Simulation summary

Within r2SCAN, C4GeSi5 (space group R3m, rhombohedral) (at 2.5 gigapascals) (remark: doubtful: the cell's symmetry or starting geometry may have kept it from a lower structure) is found to have an electronic DOS in a window of about ±0.2 eV centered on the Fermi energy of 0.201 states/eV per atom.
Al4Cu (space group Ccce, orthorhombic) (at the lattice parameters of PtAl4) was studied in r2SCAN (remark: doubtful: the k-mesh, or the interpolation on it, may be too coarse), where its electronic DOS in a window of about ±0.2 eV centered on the Fermi energy equals 0.286 states/eV per atom.
Within PBEsol, fcc ruthenium metal is found to have an electronic DOS in a window of about ±0.2 eV centered on the Fermi energy of 1.043 states/eV per atom, an average Fermi velocity of 6.964 10⁵ m/s, a G_Hill of 208.4 GPa, a Hill-averaged Young's modulus of 520.1 GPa, a c11 of 526.3 GPa and a c12 of 252.1 GPa. Experiment gives Ru (P63/mmc) a shear modulus of 172.6 GPa and a Young's modulus of 413.7 GPa (polycrystal, 293 K).
Within PW91, YSc2N3 (space group P-3m1) is found to have a bulk modulus B0 of 180 GPa.
Within r2SCAN, europium monosulfide (EuS) (space group Fm-3m, cubic) is found to have an average Fermi velocity of 1.688 10⁵ m/s and a largest local spin magnetic moment μ_spin of 6.501 μB.
Within LDA, 2H-tungsten diselenide is found to have a calculated Eg (direct) of 1.470 eV. As measured, it has a smallest direct gap of 1.62 eV (spectroscopic ellipsometry).
Within LAK, CoNiAl2 (space group P4/mmm) is found to have an electronic DOS in a window of about ±0.2 eV centered on the Fermi energy of 0.362 states/eV per atom, an average Fermi velocity of 6.314 10⁵ m/s, a spin polarization near the Fermi level of 3.35 % and a largest local spin magnetic moment μ_spin of 0.933 μB.
A sheet of MoTe2 was studied in SCAN, where its ionization potential equals 4.99 eV.
scandium trifluoride (ScF3) (space group Pm-3m, cubic) was studied in PBE, where its isotropic Poisson ratio (VRH) equals 0.300, its speed of sound (longitudinal, polycrystalline) equals 7.672 km/s, its polycrystalline shear wave velocity equals 4.103 km/s and its θD from elastic constants equals 533.6 K.
Within PET-OMAD-S (machine-learned potential), Mo2W3 (space group Fmmm, orthorhombic) (-3.6% equibiaxial strain in (100)) is found to have an atomic volume of 15.0 Å3/atom.
Within revPBE+D3(BJ), BaCa3O (space group Pm-3m, cubic) (remark: without LO-TO splitting) is found to have an ω_max(Γ) of 218 cm-1.
Within r2SCAN, GeSn7 (space group P-43m, cubic) (uniaxial strain ∥ [110]: +1.6%, transverse dimensions constant) is found to have an electronic DOS in a window of about ±0.2 eV centered on the Fermi energy of 0.058 states/eV per atom, an energy difference ΔE with respect to the unstrained lattice of 2.005 meV per atom and a uniaxial normal stress (compression negative) of 1.287 GPa.
rock-salt silicon carbide was studied in r2SCAN, where its ΔEf equals 0.52 eV atom⁻¹. Experiment gives SiC (cubic, beta, F-43m) a formation enthalpy of -65.3 kJ/mol, or -0.338 eV/atom (298.15 K).
hexagonal graphite (carbon) ((0001) biaxial strain, ε∥ = -2.4%, ε⊥ = 0) was studied in GFN1-xTB (tight binding), where its energy difference ΔE with respect to the unstrained lattice equals 49.64 meV per atom and its avg. in-plane stress (+ = tension) equals -41.06 GPa.
Within LDA, zirconium oxide (ZrO2) (space group P4_2/nmc, tetragonal) is found to have a lowest Γ-point phonon frequency excluding acoustic modes (imaginary reported as negative) of 144.9 cm-1, an average high-frequency dielectric constant of 5.613, a static refractive index n(0) averaged over directions of 2.369 and an extraordinary minus ordinary refractive index of -0.106. In the lab, it shows an electronic permittivity of 4.9 (tetragonal, average over directions). In the lab, ZrO2 (baddeleyite, P21/c) shows a size of the birefringence of 0.07 (greatest minus least index). In the lab, ZrO2 (tetragonal, P42/nmc) shows a refractive index of 2.05 (film, visible region, approximate).
Within PET-OMat-S (machine-learned potential), CoMnNi3Pt3 (space group P-4m2, tetragonal) (-2.25% equibiaxial strain in (001)) is found to have an atomic volume of 12.7 Å3/atom.
B6Fe4La3Ru4 (space group Fmm2, orthorhombic) ([010]–[100] shear strain: +1.5%) was studied in PBEsol, where its average nearest-neighbour interatomic distance equals 2.222 angstrom, its shortest Ru–X distance (X in the first shell) equals 2.165 angstrom and its longest Ru–neighbour distance in the first coordination sphere equals 2.257 angstrom.
rubidium nickel chloride (RbNiCl3) (space group P6_3/mmc, hexagonal) was studied in PBEsol, where its calculated E_gap equals 0.82 eV.
Within SevenNet-l3i5 (machine-learned potential), manganese metagermanate ilmenite is found to have an atomic volume of 10.9 Å3/atom. As measured, MnGeO3 (Pbca) has a volume of 12.07 Å³/atom (diffraction).
Ge7Si (space group P-43m, cubic) was studied in PBE (remark: without LO-TO splitting), where its ω_max(Γ) equals 360 cm-1.
Within MACE-MPA-0 (machine-learned potential), Al2La3O9Ti (space group P4/mmm, tetragonal) (remark: without LO-TO splitting) is found to have an ω_max(Γ) of 666 cm-1.
Within WC, AlIn2P3 (space group P3m1, trigonal) (uniaxial strain ∥ [0001]: +1.6%, transverse dimensions constant) is found to have a calculated E_gap of 0.81 eV.
Cs2NaLaCl6 (space group P4/mmm) (at 2 GPa) was studied in TPSS, where its calculated Eg (direct) equals 4.050 eV.
CoPd (space group P-6m2) was studied in PBE, where its net magnetic moment μ equals 1.07 Bohr magnetons per atom. As measured, CoPd (Fm-3m) has a saturation moment per atom of 1.16 μB (extrapolated to 0 K and infinite field, magnetic induction).
GeP8Si5 (space group Pm, monoclinic) was studied in PBE, where its ΔEf equals 0.06 eV atom⁻¹.
Within PBE, CN5Nb3Ta3 (space group Cm, monoclinic) (+1.6% equibiaxial strain in (001)) is found to have an electronic DOS in a window of about ±0.4 eV centered on the Fermi energy of 0.281 states/eV per atom.
Hf3O8Zr (space group Cmmm, orthorhombic) was studied in SCAN (remark: doubtful: it includes the strain energy of another functional's geometry), where its ΔEf equals -3.83 eV atom⁻¹.
Within WC, Cd2S3Sr (space group Cmmm, orthorhombic) is found to have a ΔEf of -0.93 eV atom⁻¹.
Within PBEsol, Hg2SeTe (space group P3m1, trigonal) is found to have a ΔEf of -0.16 eV atom⁻¹.
Co3Cu3Sb2 (space group P-4m2, tetragonal) was studied in r2SCAN (remark: doubtful), where its ΔEf equals 0.21 eV atom⁻¹.
Within SevenNet-0 (machine-learned potential), AlHfN2YZr3 (space group P3m1, trigonal) is found to have a lowest Γ-point phonon frequency excluding acoustic modes (imaginary reported as negative) of 40.95 cm-1.
MgZnO2 (space group R3m) (+1% biaxial strain in the (10-10) plane) was studied in PBE, where its calculated Eg (direct) equals 1.559 eV. Experiment gives MgZnO2 (alloy, P63mc) a band gap of 4.5 eV (film).